DFT results

EuTiO3 (Pm-3m)
functional: LDA
isotropic modulus of rigidity: 114 GPa
Young's modulus (isotropic average): 290 GPa
polycrystalline Poisson's ratio ν: 0.271
single-crystal elastic constant C11: 403 GPa
single-crystal elastic constant C12: 115 GPa
single-crystal elastic constant C13: 115 GPa
measured: Young's modulus 280 GPa (from the resonant ultrasound elastic moduli of Li et al.), C11 307.2 GPa (cubic perovskite, single crystal, 288 K, resonant ultrasound spectroscopy), C12 107.1 GPa (at 288 K, by resonant ultrasound spectroscopy, on a single crystal)

β-MgMoO₄
functional: PBEsol
V/N: 13.4 Å³ per atom
measured: volume 13.23 Å³/atom (293 K, diffraction)

K₂SO₄ (Pnma)
functional: HSE06+D3
remark: the highest polar mode's
TO phonon wavenumber at the Brillouin zone centre: 1205 1/cm

ottemannite Sn₂S₃
functional: r2SCAN
unit-cell parameter a: 9.182 Å
c: 14.390 Å
measured: a = 8.878, b = 3.751, c = 14.02 Å (diffraction, on the paper's own axes)

Na3VB6O13 (P212121), on the r2SCAN structure
functional: DD-r²SCANH
theoretical band gap: 7.49 eV

lutetium oxide (Lu₂O₃) (Ia3̄)
functional: vdW-DF-cx
theoretical minimum vertical gap between the valence and conduction bands: 3.61 eV
measured: band gap 5.8 eV (cubic)

xenotime TbPO₄
functional: MS2
bulk elastic modulus: 150 GPa

CsH2PO4 (P21/m)
functional: PBE+D3
unit-cell parameter a: 4.927 Å
lattice constant b: 6.343 Å
c: 7.925 Å
angle between the a and c axes: 108.61 °
measured: a = 7.907, b = 6.388, c = 4.888 Å (monoclinic, paraelectric room-temperature phase, 300 K, powder X-ray diffraction, on the paper's own axes)

MnGa₄ intermetallic (Im3̄m)
functional: PBE0
ΔH_f: 0.00 eV atom⁻¹

body-centered tetragonal NbO₂ (I4₁/a)
functional: PBE+D3
isotropic modulus of rigidity: 82.8 GPa
Young's modulus (isotropic average): 221 GPa
polycrystalline Poisson's ratio ν: 0.334
single-crystal elastic constant C11: 366 GPa
single-crystal elastic constant C12: 113 GPa
single-crystal elastic constant C13: 169 GPa
measured: shear modulus 97.7 GPa (tetragonal, 298 K, Hill average from single-crystal constants, ultrasonic pulse), Poisson's ratio 0.319 (tetragonal, 296 K, Hill average from single-crystal constants, ultrasonic pulse), C11 433 GPa (low-temperature phase (distorted rutile), at low temperature), C12 93 GPa (single crystal, 293 K), C13 171 GPa (low-temperature phase (distorted rutile), single crystal, low temperature)

cadmium telluride (CdTe)
functional: PBEsol
remark: of the electrons alone, at long wavelengths
refractive index (RI): 3.01
birefringence magnitude: 0.000
measured: refractive index 2.84 (at 1000 nm, wavelength approximate)

tantalum chloride (TaCl₅) (C2/m)
functional: revPBE
remark: it relaxed far from the starting structure
unit-cell parameter a: 23.062 Å
lattice constant b: 20.703 Å
c: 7.774 Å
angle between the a and c axes: 91.66 °

Nb2SnC MAX phase (P63/mmc)
functional: RPBE
bulk elastic modulus: 153 GPa
measured: bulk modulus 180 GPa (211 MAX phase, hexagonal, powder, 300 K, high-pressure synchrotron XRD in DAC)

scacchite (MnCl₂) (R3̄m)
functional: rev-vdW-DF2
ΔH_f: -1.22 eV atom⁻¹
measured: formation enthalpy -112.3 kcal/mol (298 K)

schafarzikite (FeSb₂O₄)
functional: r²SCAN+U
site-resolved spin magnetic moment of Fe: 3.47 μB
measured: ordered moment 3.8 μB (for Fe, 4.2 K, neutron powder diffraction)

zinc-blende AlP (F-43m)
functional: revTPSS
V/N: 20.6 Å³ per atom